DFT results

* orthorhombic Ru2Si3: BLYP cell volume per atom 14.6 Å³ per atom [experimental value: volume = 13.45 Å³/atom (diffraction)]
* K2Mo2O7 (potassium molybdenum oxide) in P-1: PBE0 cell volume per atom 16.5 Å³ per atom [experimental value: volume = 15.79 Å³/atom (diffraction)]
* BaV2O6·H2O in P2_12_12_1: r2SCAN+D4, Reuss's bound, as under hydrostatic pressure compression modulus 31 GPa
* lithiophilite (LiMnPO4): HSEsol calculated minimum direct energy gap 5.40 eV
* Cs2AgBiBr6 in Fm-3m: rVV10 lattice parameter a 11.375 Å [experimental value: a = 11.278 Å (cubic double perovskite, 300 K, neutron powder diffraction)]
* c-ZrO2: DFT-r2SCAN cohesive energy per atom 7.48 eV atom⁻¹ [experimental value: ZrO2 (monoclinic, P21/c): cohesive energy = 7.562 eV per atom (0 K)]
* EuB6 (europium boride) in Pm-3m: BEEF-vdW net magnetic moment μ 0.98 μB per atom [experimental value: net moment = 1 μB/atom]
* orpiment (As2S3), structure relaxed with r2SCAN+rVV10: evGW0 calculated minimum direct energy gap 3.36 eV [experimental value: As2S3 (phase not stated): smallest direct gap = 2.9 eV (single crystal, 10 K, strong direct-transition edge, optical absorption)]
* clathrate-I Ba4Au3Ge20: LAK lattice parameter a 11.042 Å [experimental value: a = 10.797 Å (clathrate type I, 298 K)]
* CsCl-type TmCd: vdW-DF3-opt2 cell volume per atom 24.3 Å³ per atom [experimental value: volume = 24.21 Å³/atom (diffraction)]
* diaspore (AlO(OH)): HSE06+D3 calculated electronic band gap 7.99 eV
* rock-salt YbS in Fm-3m: DFT-r2SCAN lattice parameter a 5.550 Å [experimental value: a = 5.677 Å]